Calculated properties

formula	symmetry	case	theory	result	experiment
alpha-MnTe	P63/mmc	no spin	DFT-PBE	a 4.093 angstrom; c-axis lattice parameter 4.912 angstrom; volumetric mass density 8.508 g/cm^3; nearest-neighbor distance averaged over all atoms 2.559 angstrom	MnTe (NiAs type (B8), P63/mmc): a = 4.13, c = 6.71 Å; MnTe (α, NiAs type, P63/mmc): density = 6.08 g/cm³ (293 K, X-ray unit cell volume)
TiSn3S4Se4	P3m1	-	PBE+D3(BJ)	a 3.680 angstrom; c-axis lattice parameter 23.61 angstrom; volumetric mass density 5.087 g/cm^3; nearest-neighbor distance averaged over all atoms 2.599 angstrom; shortest Sn–neighbor distance in the first coordination shell 2.582 angstrom; maximum first-shell bond length around tin 2.687 angstrom	-
Ta2WCN2	Amm2	-1.5% [010] uniaxial strain	DFT-PBE	a 2.908 angstrom; unit cell dimension b 9.048 angstrom; c-axis lattice parameter 5.222 angstrom; volumetric mass density 14.16 g/cm^3; nearest-neighbor distance averaged over all atoms 2.064 angstrom; shortest Ta–neighbor distance in the first coordination shell 2.176 angstrom	-
Ni2GaBi	Pmn21	+0.75% [001] uniaxial strain	DFT-PBE	a 4.043 angstrom; unit cell dimension b 6.213 angstrom; c-axis lattice parameter 5.210 angstrom; volumetric mass density 10.05 g/cm^3; nearest-neighbor distance averaged over all atoms 2.540 angstrom; shortest Bi–neighbor distance in the first coordination shell 2.760 angstrom	-
In4GaAsSb4	R-3m	at 1 GPa	DFT-r2SCAN	a 4.148 angstrom; c-axis lattice parameter 52.00 angstrom; volumetric mass density 7.015 g/cm^3; nearest-neighbor distance averaged over all atoms 2.906 angstrom; shortest Ga–neighbor distance in the first coordination shell 2.864 angstrom; maximum first-shell bond length around gallium 2.864 angstrom	-
La3Ni4Si4	Immm	(001) biaxial strain, ε = -0.5%	DFT-PBEsol	a 4.051 angstrom; unit cell dimension b 4.124 angstrom; c-axis lattice parameter 23.50 angstrom; volumetric mass density 6.462 g/cm^3; nearest-neighbor distance averaged over all atoms 2.541 angstrom; shortest Ni–neighbor distance in the first coordination shell 2.326 angstrom	La3Ni4Si4 (Immm): a = 4.13, b = 4.176, c = 23.578 Å (X-ray diffraction, on the paper's own axes)
Li7Mg	P-6m2	-	DFT-PBEsol	a 6.075 angstrom	-
MgAg6	I4/mmm	-	DFT-PBEsol	a 2.926 angstrom; c-axis lattice parameter 27.61 angstrom; volumetric mass density 9.431 g/cm^3; nearest-neighbor distance averaged over all atoms 2.855 angstrom; shortest Mg–neighbor distance in the first coordination shell 2.859 angstrom; maximum first-shell bond length around magnesium 2.926 angstrom	-
CsTmNiTe3	Cmcm	-	DFT-PBE	a 4.328 angstrom; unit cell dimension b 18.55 angstrom; c-axis lattice parameter 10.34 angstrom	-
MnRu3Si3	Pnma	-	DFT-PBE	a 5.250 angstrom; unit cell dimension b 4.025 angstrom; c-axis lattice parameter 16.77 angstrom	-
CdHgAsI	R3m	-	DFT (LDA)	a 4.438 angstrom; c-axis lattice parameter 22.24 angstrom; volumetric mass density 6.759 g/cm^3; nearest-neighbor distance averaged over all atoms 2.634 angstrom; shortest Cd–neighbor distance in the first coordination shell 2.517 angstrom; maximum first-shell bond length around cadmium 2.517 angstrom	-
D022 TaPd3	-	-	DFT-PBEsol	a 3.875 angstrom; c-axis lattice parameter 7.952 angstrom; volumetric mass density 13.91 g/cm^3; nearest-neighbor distance averaged over all atoms 2.740 angstrom	a = 3.88, c = 7.978 Å (D022)
PtNiAl3	P3m1	-	DFT-PBEsol	a 4.109 angstrom; c-axis lattice parameter 5.040 angstrom; volumetric mass density 7.542 g/cm^3; nearest-neighbor distance averaged over all atoms 2.472 angstrom	-
Hf3Mo2WC3N3	P31m	(0001) biaxial strain, ε = -2%	DFT-PBEsol	a 5.041 angstrom; c-axis lattice parameter 5.773 angstrom; volumetric mass density 12.93 g/cm^3; nearest-neighbor distance averaged over all atoms 2.176 angstrom; shortest W–neighbor distance in the first coordination shell 2.132 angstrom; maximum first-shell bond length around tungsten 2.159 angstrom	-
ordered Mo0.5W0.5Te2	P-3m1	-	rev-vdW-DF2	a 3.535 angstrom; c-axis lattice parameter 28.17 angstrom; volumetric mass density 8.608 g/cm^3; nearest-neighbor distance averaged over all atoms 2.734 angstrom	-
Eu2OsGa6Al2	P4/mmm	-	PBE+U	a 4.421 angstrom; c-axis lattice parameter 11.35 angstrom	-
PtAgCuAl	Pmmm	+0.8% uniaxial strain along [010]	DFT-r2SCAN	a 3.526 angstrom; unit cell dimension b 3.930 angstrom; c-axis lattice parameter 4.159 angstrom; volumetric mass density 11.34 g/cm^3; nearest-neighbor distance averaged over all atoms 2.640 angstrom; shortest Pt–neighbor distance in the first coordination shell 2.640 angstrom	-
Zr2SnPtS8	C2/m	(100) biaxial strain, ε = +2.4%	DFT-PBE	a 12.17 angstrom; unit cell dimension b 7.547 angstrom; c-axis lattice parameter 7.521 angstrom; volumetric mass density 4.376 g/cm^3; nearest-neighbor distance averaged over all atoms 2.497 angstrom; shortest Sn–neighbor distance in the first coordination shell 2.596 angstrom	-
Li3AgCr2O6	C2/m	-	PBE+U	a 5.140 angstrom; unit cell dimension b 9.051 angstrom; c-axis lattice parameter 5.412 angstrom; β (conventional cell) 109.2 deg	-
ordered Sn0.125Ge0.875	Pmm2	-	DFT-PBE	a 4.153 angstrom; unit cell dimension b 8.322 angstrom; c-axis lattice parameter 5.876 angstrom; volumetric mass density 5.127 g/cm^3; nearest-neighbor distance averaged over all atoms 2.519 angstrom	-
Cs2O6IBr	Cm	-1% biaxial strain in the (001) plane	DFT-PBEsol	a 6.477 angstrom; unit cell dimension b 6.391 angstrom; c-axis lattice parameter 9.374 angstrom; volumetric mass density 4.868 g/cm^3; nearest-neighbor distance averaged over all atoms 2.033 angstrom; shortest O–neighbor distance in the first coordination shell 1.678 angstrom	-
La4TiCAs4	P-6m2	-	DFT-PBEsol	a 9.270 angstrom; c-axis lattice parameter 4.194 angstrom; volumetric mass density 4.869 g/cm^3; nearest-neighbor distance averaged over all atoms 2.482 angstrom; shortest La–neighbor distance in the first coordination shell 2.474 angstrom; maximum first-shell bond length around lanthanum 2.867 angstrom	-
TiTaNbRu3	Pmm2	pressurized to 4 GPa	DFT-PBEsol	a 3.035 angstrom; unit cell dimension b 6.070 angstrom; c-axis lattice parameter 9.646 angstrom; volumetric mass density 11.68 g/cm^3; nearest-neighbor distance averaged over all atoms 2.641 angstrom; shortest Nb–neighbor distance in the first coordination shell 2.633 angstrom	-
Sc5Al2N7	R-3m	-	DFT-PBE	a 3.114 angstrom; c-axis lattice parameter 53.34 angstrom; volumetric mass density 4.191 g/cm^3; nearest-neighbor distance averaged over all atoms 2.193 angstrom	-
LiNbO3-type magnesium metasilicate	-	-0.8% [1-100] uniaxial strain	DFT-PBEsol	a 4.820 angstrom; c-axis lattice parameter 12.44 angstrom; volumetric mass density 3.976 g/cm^3; nearest-neighbor distance averaged over all atoms 1.807 angstrom; shortest Si–neighbor distance in the first coordination shell 1.758 angstrom; maximum first-shell bond length around silicon 1.863 angstrom	unstrained MgSiO3 (enstatite, Pbca): density = 3190 kg/m³
MnFePtNi9	Amm2	+3% [100] uniaxial strain	DFT-PBEsol	a 3.631 angstrom; unit cell dimension b 4.958 angstrom; c-axis lattice parameter 14.87 angstrom; volumetric mass density 10.35 g/cm^3; nearest-neighbor distance averaged over all atoms 2.435 angstrom; shortest Ni–neighbor distance in the first coordination shell 2.410 angstrom	-
Na4IrO4	I4/m	pressurized to 15 GPa	DFT-PBEsol	a 6.699 angstrom; c-axis lattice parameter 4.435 angstrom; volumetric mass density 5.810 g/cm^3; nearest-neighbor distance averaged over all atoms 2.035 angstrom; shortest Na–neighbor distance in the first coordination shell 2.216 angstrom; maximum first-shell bond length around sodium 2.238 angstrom	Na4IrO4 (tetragonal, I4/m) at ambient pressure: a = 7.184, c = 4.725 Å (300 K, powder XRD)
PdNiSi2	Pmn21	-	DFT-PBEsol	a 3.397 angstrom; unit cell dimension b 5.362 angstrom; c-axis lattice parameter 5.821 angstrom; volumetric mass density 6.930 g/cm^3; nearest-neighbor distance averaged over all atoms 2.334 angstrom; shortest Ni–neighbor distance in the first coordination shell 2.335 angstrom	-
ordered Sc0.6In0.4N	R-3m	-	DFT-PBE	a 3.264 angstrom; c-axis lattice parameter 39.33 angstrom; volumetric mass density 5.966 g/cm^3; nearest-neighbor distance averaged over all atoms 2.276 angstrom	-
TiW	Cmmm	(010) biaxial strain, ε = -0.8%	DFT-PBE	a 3.148 angstrom; unit cell dimension b 4.576 angstrom; c-axis lattice parameter 4.451 angstrom; volumetric mass density 12.00 g/cm^3; nearest-neighbor distance averaged over all atoms 2.726 angstrom; shortest W–neighbor distance in the first coordination shell 2.726 angstrom	-
Sr2TiSnO6	P4/mmm	at 4 GPa	DFT-PBEsol	a 5.576 angstrom; c-axis lattice parameter 3.960 angstrom; volumetric mass density 5.904 g/cm^3; nearest-neighbor distance averaged over all atoms 2.112 angstrom	-
Sn3PbGe4Si4	Cm	+1% uniaxial strain along [010]	DFT-r2SCAN	a 13.81 angstrom; unit cell dimension b 4.221 angstrom; c-axis lattice parameter 11.85 angstrom; volumetric mass density 5.137 g/cm^3; nearest-neighbor distance averaged over all atoms 2.476 angstrom; shortest Ge–neighbor distance in the first coordination shell 2.386 angstrom	-